Computed values

[PET-OMat-S (machine-learned potential)] monoclinic NiPt3Ge2Si2 (space group Pm, #6): energy of formation = -0.53 eV per atom
[PBEsol] ε-Ti2N(001) surface (space group P42/mnm, #136), 7.5 Å thick: work function = 3.21 eV
[MACE-MPA-0 (machine-learned potential)] trigonal Ga3Sc2AlN6(10-10) surface (space group P31m, #157), 4.9 Å thick: surface energy = 1.45 J/m²
[PBE+D3(BJ)] monoclinic CaCdBr4 (space group C2/m, #12), freestanding sheet, N = 2 layers: mean distance to the nearest neighbour = 2.823 Å, height between the outermost atoms = 9.562 Å, mean spacing of the layers = 6.341 Å
[PBEsol] TaWCo6 (space group P-6m2), neutral Ta-on-Co antisite (site 2 of 2), 24-atom cell: mean outward shift of the defect site's first shell of neighbours = 0.060 Å, largest shift of a host atom = 0.185 Å
[HSE06@PBE] rhombohedral InGaS3(11-20) surface (space group R3c, #161), 9.5 Å thick: theoretical smallest direct gap = 2.008 eV [experimental value: bulk InGaS3 (P61): band gap = 2.73 eV (imaging spectroscopic ellipsometry)]
[PBE] Si-I, neutral silicon self-interstitial, 32-atom cell, μi = μi(pure element): defect formation energy = 3.74 eV
[PBE] cubic KLaTi2O6 (space group Fm-3m, #225): volume = 12.2 Å³ per atom
[r2SCAN] orthorhombic MoB4 (space group Immm, #71), neutral vacancy on the molybdenum sublattice, supercell of 25 atoms, under molybdenum-rich conditions (remark: doubtful: it includes the strain energy of another functional's geometry): defect formation energy = 4.81 eV
[PW91] monoclinic Ti4Al3Si4Ge (space group C2, #5): volume = 15.4 Å³ per atom
[PBEsol] monoclinic TiTa2Nb2N5 (space group C2/m, #12), oxygen-for-nitrogen substitution (next to 2 Nb, 3 Ta and 1 Ti), 5% O doping: density of states within about 0.4 eV of the Fermi level = 0.362 states/eV per atom
[r2SCAN] monoclinic CdZn2O3 (space group Cm, #8): lattice constant a = 12.33 Å, lattice constant b = 3.337 Å, lattice constant c = 7.954 Å, β of the conventional cell = 103.8 °
[HSE06] monoclinic HfTiO4(001) surface (space group P2/c, #13), 10.1 Å thick: theoretical smallest direct gap = 3.708 eV
[PBE] cubic WAu (space group Pm-3m, #221): density of states within about 0.4 eV of the Fermi level = 1.197 states/eV per atom, energy of mixing from Au and W in the Im-3m structure = 781.4 meV/atom
[PET-OMAD-S (machine-learned potential)] CuPt-ordered GaAlAs2 (space group R3m, #160), silicon-for-gallium substitution, substitution level 1/7: substitution energy = 0.68 eV
[PBEsol] Pt2Se3Te, freestanding sheet (remark: doubtful): ionization potential = 5.00 eV
[r2SCAN] Cd3ZnTeS3 (space group R3m): volume = 25.9 Å³ per atom
[PBEsol] monoclinic K6Cl5Br (space group C2/m, #12), sulfur-for-chlorine substitution (site 1 of 3), 20% S doping (remark: doubtful): largest spin moment on one atom = 0.525 μB
[HSE06@PBE] In2AlP3 (space group Imm2): theoretical band gap = 2.12 eV
[PBEsol] FeB-type TiSi(001) surface (space group Pnma, #62), 7.4 Å thick (remark: doubtful: it includes the strain energy of another functional's geometry): surface energy = 2.71 J/m²
[PBEsol] orthorhombic Ag3Cd(100) surface (space group Pnnm, #58), 5.0 Å thick: theoretical band gap = 0.00 eV
[PBE+D3(BJ)] In3GaN4 (space group P-43m) (remark: doubtful: it includes the strain energy of another functional's geometry): energy of mixing from GaN and InN in the F-43m structure = 28.69 meV/atom
[LDA] monoclinic TaTiS2Se2 (space group C2/m, #12): density of states within about 0.2 eV of the Fermi level = 0.434 states/eV per atom
[r2SCAN] RuNiAl3 (space group I4mm), (100) surface, 9.2 Å film: work function = 4.02 eV